DFT results

δ-tungsten carbide by HISS → K0 451 GPa; vs measured: bulk modulus 383.8 GPa (polycrystal, ultrasonic velocities to 14 GPa)
Co3 Ir1 (No. 44), biaxially strained by -1.6% in the (001) plane by PBEsol+DMFT → theoretical band-gap energy 0.00 eV
Ni1 Pt2 Rh3 (No. 12) by DFT-PBEsol → vL (polycrystal) 5.374 km s⁻¹, aggregate shear-wave velocity VS 2.872 km s⁻¹, θD from elastic constants 400.2 K
O2 Pb2 Se2 Zr1 (No. 139) by mBEEF → average electron effective mass 0.36 m_0
ZrTaMo2S8 (Pmm2), +1% biaxial strain in the (010) plane by hybrid DFT (HSE06) → theoretical band-gap energy 0.00 eV
Al2 As2 N1 Sb1 (No. 44) by DFT-PBEsol → formation energy -0.10 eV/atom
N2 W1 Zn1 (No. 186) by mBEEF → volume 10.5 A^3/atom
Ge3 Pb1 Se6 (No. 6) by r2SCAN+rVV10 → minimum first-shell distance around Se 2.456 Å, longest center-to-vertex distance in the Se coordination polyhedron 3.542 Å